First-principles data

LDA run on Mo1 S1 Se1 [P6_3mc], freestanding sheet, number of layers: 2 finished: computed energy gap = 0.84 eV; vs expt.: Mo1 S1 Se1 (Janus 1H monolayer, P3m1): optical gap = 1.75 eV (monolayer, 77 K, photoluminescence)
PBE+rVV10L run on Ga4SeS3 [P1], Zn substituting for Ga (site 2 of 4), 1 in 16 finished: computed largest energy gap near the Fermi level = 0.943 eV, computed E_gap (HOMO-LUMO) = 0.000 eV
LDA run on Cd1 Mg1 Te2(110) surface [I-42d], slab thickness = 11.4 Å finished: ionization potential = 5.74 eV
r²SCAN+D3(BJ) run on Ga1 In1 S1 Se1 [Cm] finished: ΔEf = -0.70 eV/atom
HSE06 run on Cd1 Se5 Zn4 [Cm] finished: computed largest energy gap near the Fermi level = 1.934 eV, computed E_gap (HOMO-LUMO) = 1.934 eV; vs expt.: Cd0.2Zn0.8Se (alloy, zincblende, F-43m): band gap = 2.37 eV (film, 300 K, spectroscopic ellipsometry)
PBE run on Cd2 Se3 Te2 Zn3 [Cm], S-for-Se substitution (next to 4 Zn), substituted fraction x = 1/9 (remark: doubtful: it includes the strain energy of another functional's geometry) finished: ΔE_sub = 0.05 eV
HSE06@PBE run on Al2 As1 Ga2 P2 Sb1(010) surface [Cm], slab thickness = 4.0 Å finished: ionization potential = 5.86 eV
PBE run on C1 Nb1 Ti1 [P3m1] (remark: without LO-TO splitting) finished: highest optical phonon frequency at Γ = 613 cm^-1
PBE run on Al2AsP [P21/m] finished: Vickers hardness predicted by an empirical model = 5.871 GPa, longitudinal acoustic velocity (polycrystalline average) = 6.404 km s⁻¹, transverse elastic wave velocity in the polycrystal = 3.668 km s⁻¹, θD from elastic constants = 426.9 K
PBEsol run on Co1 Ge4 Ni1 [R-3m], neutral Ge-on-Co antisite defect, relative to the pure elements, supercell of 24 atoms finished: defect formation energy = 2.19 eV
HSE06@PBE run on Al2 As2 Ga1 P1(010) surface [Imm2], slab thickness = 6.0 Å finished: EA = 4.65 eV
PBEsol run on C2 Si1 Zr1(11-20) surface [P6_3mc], slab thickness = 6.6 Å (remark: doubtful: the cells may differ in a second way, such as a distortion that only some of them made, so their differences needn't come from the stated change) finished: average nearest-neighbor distance ⟨dNN⟩ = 1.915 Å, shortest interatomic contact = 1.787 Å
PBEsol run on Ga2 In2 S3 Se1 [Pm], Pb-for-In substitution (next to 1 Ga, 2 S and 1 Se), substituted fraction x = 1/8 (remark: doubtful: it includes the strain energy of another functional's geometry) finished: ΔE_sub = 1.01 eV
PBEsol run on Bi1 Sb3 Se3 Te3, freestanding sheet finished: a-axis lattice constant = 4.139 Å, length of lattice vector b = 7.174 Å, out-of-plane distance between the outermost atoms = 7.127 Å
PBE+D3(BJ) run on Mo1 S1 Se3 Ti1 [P3m1], neutral Se vacancy defect (site 5 of 6), calculated in a cell of 36 atoms finished: average DOS within approximately ±0.4 eV of the Fermi level = 0.355 states/eV per atom
PBE run on Mo1 Ta1 W1(010) surface [Fmm2], slab thickness = 9.2 Å finished: average nearest-neighbor distance ⟨dNN⟩ = 2.735 Å, extent of the slab's atomic coordinates along the surface normal = 6.974 Å, shortest interatomic contact = 2.705 Å
MACE-MPA-0 (machine-learned potential) run on Cu1 O2 Zn1 [P3m1] finished: second-order elastic constant C44 = 20.51 GPa, Hill-averaged Poisson ratio = 0.413
r²SCAN+D3(BJ) run on Bi1 Sb1 Se3 [R3m], freestanding sheet, 1 layer thick finished: ΔEf = -0.30 eV/atom
PBE run on In1 N5 Sc4(100) surface [I4/m], slab thickness = 7.2 Å finished: ionization potential = 3.89 eV
HSE06@PBE run on alpha-tin(II) sulfide [Pnma], freestanding sheet, number of layers: 2 finished: EA = 3.09 eV; vs expt.: SnS (Pnma): electron affinity = 3.65 eV (single crystal, 300 K, XPS and IPES)
PBEsol run on In4AlAs5 [R3m], (11-20) surface, 4.2 Å film finished: surface energy γ = 0.48 J m-2
optB88-vdW run on antimony(III) telluride [R-3m], freestanding sheet, number of layers: 2 finished: EA = 4.52 eV
WC run on S6 Se1 Sn4 Te1 [R3m] (remark: doubtful: it includes the strain energy of another functional's geometry) finished: enthalpy of mixing ΔH_mix from the R-3m end members Sn2S3Se and Sn2S3Te = 3.313 meV/atom
PBEsol run on Sc3In2N5 [C2/m], Ca substituting for Sc (site 1 of 2), 1 in 9 finished: ΔE_sub = 2.94 eV